{"formula": "NiAs-type PtSn", "sg": "P63/mmc", "case": "at 2 GPa", "xc": "PET-OMAD-S (machine-learned potential)", "elastic tensor component C44 [GPa]": 62.74, "Poisson's ratio (Voigt–Reuss–Hill average)": 0.353, "polycrystalline P-wave velocity [km/s]": 3.963, "polycrystalline shear wave velocity [km/s]": 1.890, "Debye temperature derived from elastic moduli [K]": 234.3}
{"formula": "sphalerite-type CdTe", "case": "-3% [001] uniaxial strain", "xc": "DFT (PBEsol)", "calculated band gap [eV]": 0.5, "experiment": "unstrained CdTe (zincblende, F-43m): band gap = 1.49 eV (298 K, direct)"}
{"formula": "ZrInN2", "sg": "P4/mmm", "case": "1 + 1 superlattice", "xc": "DFT (PBEsol)", "density [g/cm³]": 7.800, "⟨dNN⟩ [Å]": 2.299, "length of lattice vector a [Å]": 3.251, "c [Å]": 4.714, "avg. distance from Zr to its 6 NNs [Å]": 2.318, "avg. distance from In to its 6 NNs [Å]": 2.318}
{"formula": "cubic Mg2Ge", "xc": "SCAN", "volume per atom [Å³/atom]": 21}
{"formula": "cubic antiperovskite Sr3PbO", "xc": "DFT (PBEsol)", "bulk modulus [GPa]": 47}
{"formula": "B1 Ca3 N3", "sg": "#123", "xc": "PBE+rVV10L", "volume per atom [Å³/atom]": 15, "experiment": "volume = 14.78 Å³/atom (diffraction)"}
{"formula": "zinc oxide (ZnO)", "sg": "#216", "case": "(001)-plane biaxial strain: +2.4%", "xc": "Tersoff (force field)", "strain energy [meV per atom]": 4.856, "avg. in-plane stress (+ = tension) [GPa]": 2.379}
{"formula": "F2 H1 Na1", "sg": "#166", "xc": "optB88-vdW", "volume per atom [Å³/atom]": 12, "experiment": "volume = 11.98 Å³/atom (diffraction)"}
{"formula": "gamma-CuBr", "sg": "#216", "xc": "SevenNet-0 (machine-learned potential)", "volume per atom [Å³/atom]": 23, "experiment": "volume = 23.09 Å³/atom (diffraction)"}
{"formula": "scandium aluminum nitride (ScAlN2)", "sg": "#156", "case": "keeping the GaAlN2 lattice", "xc": "DFT (PBEsol)", "calculated minimum direct energy gap [eV]": 2.990}
{"formula": "Hf4CN3", "sg": "Pm-3m", "xc": "DFT (PBEsol)", "Poisson's ratio (Voigt–Reuss–Hill average)": 0.225, "polycrystalline P-wave velocity [km/s]": 6.244, "polycrystalline shear wave velocity [km/s]": 3.720, "Debye temperature derived from elastic moduli [K]": 541.8}
{"formula": "C1 N1 Nb3", "sg": "#160", "xc": "DFT (PBEsol)", "density [g/cm³]": 8.115, "⟨dNN⟩ [Å]": 2.169, "length of lattice vector a [Å]": 3.097, "c [Å]": 22.52, "mean distance between the Nb site and its first-shell neighbors [Å]": 2.187}
{"formula": "L10 PdZn", "sg": "P4/mmm", "xc": "DFT (PBEsol)", "bulk modulus [GPa]": 168}
{"formula": "Br1 Cs1 F6", "sg": "#148", "xc": "DFT (PBEsol)", "length of lattice vector a [Å]": 7.928, "c [Å]": 7.976, "density [g/cm³]": 3.750, "⟨dNN⟩ [Å]": 2.039, "experiment": "a = 7.799, c = 7.963 Å (diffraction)"}
{"formula": "rock-salt ScS", "case": "P = 2 GPa", "xc": "DFT (PBEsol)", "remark": "without LO-TO splitting", "highest Γ-point phonon frequency [cm-1]": 337}
{"formula": "InBP2", "sg": "R-3m", "xc": "DFT (PBEsol)", "volume per atom [Å³/atom]": 15}
{"formula": "tungsten molybdenum carbide (W2MoC3)", "sg": "#187", "xc": "DFT (PBEsol)", "product of resistivity and electron mean free path in the ab plane [10⁻¹⁶ Ω m²]": 19.39, "out-of-plane (c-axis) ρλ product [10⁻¹⁶ Ω m²]": 25.20, "Poisson's ratio (Voigt–Reuss–Hill average)": 0.215, "polycrystalline P-wave velocity [km/s]": 7.546, "polycrystalline shear wave velocity [km/s]": 4.547, "Debye temperature derived from elastic moduli [K]": 689.2}
{"formula": "hexagonal Na3P", "sg": "#194", "case": "(0001)-plane biaxial strain: -1%", "xc": "DFT (PBEsol)", "length of lattice vector a [Å]": 4.866, "c [Å]": 8.770, "density [g/cm³]": 1.846, "⟨dNN⟩ [Å]": 2.852, "shortest Na–neighbor distance in the first coordination shell [Å]": 2.809, "distance from Na to its farthest first-shell neighbor [Å]": 3.180, "experiment": "unstrained Na3P (Na3As type, P63/mmc): a = 4.98, c = 8.797 Å; unstrained Na3P (hexagonal, P63/mmc): density = 1.74 g/cm³ (calculated density)"}
{"formula": "T2-MgAl2C2", "xc": "r2SCAN meta-GGA", "length of lattice vector a [Å]": 3.370, "c [Å]": 5.773, "density [g/cm³]": 2.993, "⟨dNN⟩ [Å]": 2.099, "experiment": "a = 3.377 Å"}
{"formula": "α-cristobalite SiO2", "case": "P = 6 GPa", "xc": "PET-OMAD-S (machine-learned potential)", "elastic tensor component C44 [GPa]": 69.74, "Poisson's ratio (Voigt–Reuss–Hill average)": 0.168, "polycrystalline P-wave velocity [km/s]": 5.804, "polycrystalline shear wave velocity [km/s]": 3.666, "Debye temperature derived from elastic moduli [K]": 533.3, "experiment": "SiO2 (P43212) at ambient pressure: C44 = 67.2 GPa (Brillouin scattering); SiO2 (alpha cristobalite, P41212) at ambient pressure: Poisson's ratio = -0.169; SiO2 (amorphous, fused quartz) at ambient pressure: transverse speed of sound = 3764 m/s; SiO2 (cristobalite, P41212) at ambient pressure: Debye temperature = 475 K (low-temperature limit); SiO2 (quartz, P3121): longitudinal speed of sound = 6.06 km/s (average for zero-porosity isotropic aggregate)"}
{"formula": "zinc-blende GaAs", "sg": "#216", "xc": "bond-order (force field)", "volume per atom [Å³/atom]": 23, "experiment": "volume = 22.59 Å³/atom (diffraction)"}
{"formula": "B2 MgAg", "xc": "TPSS", "volume per atom [Å³/atom]": 18, "experiment": "volume = 18.16 Å³/atom (diffraction)"}
{"formula": "WMoCSi", "sg": "Pmm2", "xc": "DFT-LDA", "volume per atom [Å³/atom]": 12}
{"formula": "AlB2-type VB2", "sg": "#191", "xc": "r2SCAN meta-GGA", "volume per atom [Å³/atom]": 8, "experiment": "volume = 7.93 Å³/atom (295 K, diffraction)"}